Simulation summary

crystal & symmetry & case & method & remark & result & experimental value \\
\hline
cubic V3Si & - & - & r²SCAN & the magnetic order is undecided & maximum local magnetic moment 0.18 Bohr magnetons; magnetization 0.17 T; absolute spin polarisation at the Fermi level 32 %; E(lowest non-FM order) − E(FM) 4 meV per magnetic atom & - \\
BaY2Te4 & Pnma, no. 62 & - & strained cells' stresses (r²SCAN+rVV10) & - & P-wave modulus (AMSET input) 74 GPa & - \\
Hf5BSb3 & P63/mcm & - & the Boltzmann equation for a metal (on r²SCAN's electron-phonon coupling, with PBEsol's spin-orbit correction) & - & electron mean free path λ at 300 K (r2SCAN, with any SOC correction) 8.7 nm; phonon-limited electrical resistivity at 300 K (r2SCAN, including any spin-orbit correction) 53.28 micro-ohm cm; r2SCAN square-wire resistivity ρ (w = 8 nm, T = 300 K, any SOC correction included) 55.9 micro-ohm cm; τ_Drude(300 K) 20.8 fs; maximum-to-minimum directional resistivity ratio from r2SCAN with any spin-orbit coupling correction 1.98; ρph(300 K) along the best-conducting direction (r2SCAN, SOC-corrected where applicable) 35.68 micro-ohm cm & - \\
MgFeCrO4 & Imma, no. 74 & - & HSE06 & - & calculated Eg 2.7 eV & - \\
CaIn2Sb2 & P6_3/mmc, no. 194 & - & r²SCAN+rVV10 & - & bulk modulus B0 44 GPa & - \\
LaTa2O6 & C2/m, no. 12 & - & r²SCAN & - & unscreened plasma frequency along a 0.73 eV; ωp,b 4.06 eV; plasma energy along the c direction 0.31 eV & - \\
SrSb4O11 & P6_322, no. 182 & (10-11) slab & r²SCAN & may be polar & surface formation energy 1.4 J m-2 & - \\
Magnéli phase V4O7 & - & - & HSE06 & - & calculated Eg 0.9 eV & band gap 0.15 eV \\
Mn2V3O8 & C2/m & - & Meep, on r²SCAN+U with the gap of HSE06 & - & wire-grid PER at 193 nm 33.9 dB; TM transmittance of the wire-grid polarizer at 193 nm 29 % & - \\
P8Te3 & R-3m & (0001) surface & r²SCAN+D4 & - & surface formation energy 0.2 J m-2 & - \\
SrZn2O3 & Immm, no. 71 & - & r²SCAN0 & - & optical permittivity ε_opt 3.66; lowest optical phonon frequency at Γ 102 cm-1; frequency of the highest optical mode at the Γ point (LO–TO splitting included) 677 cm-1 & - \\
Ta2Cu & I4/mmm, no. 139 & - & r²SCAN & - & ratio of the two largest principal plasma energies (smaller/larger) 0.99; α_sol (flat surface) 39 %; daylight transmittance at a film thickness of 200 nm 0.00 %; quasi-static Q_LSPR (−ε1/ε2) at 555 nm 0.02; 555 nm reflectivity 54 %; difference in %R between polarizations (λ = 555 nm) 4 points & - \\
In2Ga & I4/mcm, no. 140 & (312) slab & r²SCAN+rVV10 & - & surface formation energy 0.6 J m-2 & - \\
Ti2SnO6 & P4_2/mnm, no. 136 & no spin & r²SCAN & - & mean atomic volume 11 A^3/atom & - \\
ReNi7 & Fm-3m & - & Meep, on r²SCAN & - & wire-grid PER at 193 nm 18.4 dB; TM transmittance of the wire-grid polarizer at 193 nm 28 % & - \\
BaCdF4 & Cmc21 & - & HSE06 & - & calculated Eg 6.0 eV & - \\
Mn3Ir & P6_3/mmc, no. 194 & (10-10) slab & r²SCAN & - & work function 4.3 eV & - \\
YB6 & Pm-3m, no. 221 & - & r²SCAN, from the Fermi surface & - & ⟨ωp⟩ 5.90 eV & plasma energy 5.2 eV (single crystal, optical spectroscopy) \\
NaB3H8 & Pmmn, no. 59 & - & r²SCAN+rVV10 & - & net magnetization 0.0 μB/atom & - \\
Y2Zr2N3 & R-3m & - & r²SCAN & - & crystal density 6.22 g/cm³; E_hull (compound itself excluded from the hull) 52 meV atom⁻¹; E_coh 6.52 eV per atom; total density of states (TDOS) at EF 0.44 per eV per atom & - \\
HfTe3 & P21/m & - & r²SCAN+D4 & - & crystal density 7.90 g/cm³; E_hull (compound itself excluded from the hull) 22 meV atom⁻¹; total density of states (TDOS) at EF 0.31 per eV per atom & - \\
eta2-CuAl & C2/m & - & r²SCAN & - & rms Fermi velocity 11.04 10⁵ m/s; unscreened plasma frequency along a 6.51 eV; ωp,b 7.15 eV; plasma energy along the c direction 7.06 eV & - \\
Zn2VN3 & Cmc2_1, no. 36 & no spin & HSE06 & - & calculated Eg (direct) 2.67 eV; crystal density 5.38 g/cm³ & Zn2VN3 (alloy, P63mc): band gap 2.15 eV (film, optical transmittance edge) \\
Bi5CoFe4O15 & P1, no. 1 & - & r²SCAN+U & - & bulk modulus B0 77 GPa & - \\